Within r2SCAN+D4, cubic RbBr (rubidium bromide) (Fm3̄m, no. 225) (with the lattice vectors of RbCl) is found to have a theoretical VBM–CBM gap of 5.31 eV. When unstrained RbBr (Fm-3m) is measured, the band gap is 7.2 eV.
orthorhombic MgSe (magnesium selenide) (Cmc2₁, no. 36) was studied in PBEsol, where its theoretical VBM–CBM gap equals 2.52 eV. In the lab, MgSe (zincblende, F-43m) shows a band gap of 4.0 eV.
zinc-blende ZnSe (F-43m) (-1.6% uniaxial strain along [001]) was studied in r2SCAN, where its atomic volume equals 22.7 A^3/atom. In experiments on unstrained ZnSe (F-43m), the volume is 22.55 Å³/atom (diffraction).
Within PBEsol, cubic Li₂O (lithium oxide) (Fm3̄m, no. 225) (remark: doubtful) is found to have a mean phonon thermal conductivity κph at a temperature of 300 K of 19.37 W/m·K and an average κL at 300 K (isotopically pure) of 19.95 W/m·K.